Calculated properties

At the PBEsol level, the neutral V_I defect (site 2 of 2) in a sheet of ZrI₂ (zirconium diiodide) (36 atoms/cell) shows an electron affinity (EA) of 3.71 eV. At the HSE06+D3 level, Ga2TeSe (P2/m) shows a calculated VBM–CBM gap of 1.11 eV. Experimentally, GaTe0.5Se0.5 (alloy, monoclinic, C2/m) has a band gap of 1.8 eV (nanostructure, photoluminescence). At the HSE06 level, the Zr_Y defect (site 2 of 2) in La₃Y₂ScO₉ (#8) (1-in-4 replacement) shows a calculated largest gap near EF of 3.926 eV, a calculated energy of the lowest unoccupied state relative to the highest occupied state of 1.115 eV, a cell spin magnetic moment of 1 Bohr magnetons and a maximum local spin moment of 0.044 Bohr magnetons. At the PBEsol level, the (0001) facet of Ni₃AuBi₈ (#148) (3.7 Å thick) (remark: doubtful) shows a near-Fermi-level density of states (DOS, window half-width ≈ 0.2 eV) of 0.515 states/eV per atom. At the HSE06+D3(BJ) level, the Ge_Si defect in SiS₂ (silicon disulfide) (#14) (1-in-12 replacement) shows a calculated largest gap near EF of 3.871 eV and a calculated energy of the lowest unoccupied state relative to the highest occupied state of 3.871 eV. At the PBEsol level, the (101) facet of Au₅Ag₄Ge (#123) (8.6 Å thick) shows a near-Fermi-level density of states (DOS, window half-width ≈ 0.2 eV) of 0.339 states/eV per atom. At the HSE06 level, the neutral V_Ca defect in CaY₃Ag₄ (#123) (32 atoms/cell) shows a near-Fermi-level density of states (DOS, window half-width ≈ 0.4 eV) of 0.636 states/eV per atom. At the r²SCAN level, the (110) facet of Mg₃Au₂In (#26) (7.9 Å thick) shows a surface energy γ of 1.01 J/m^2.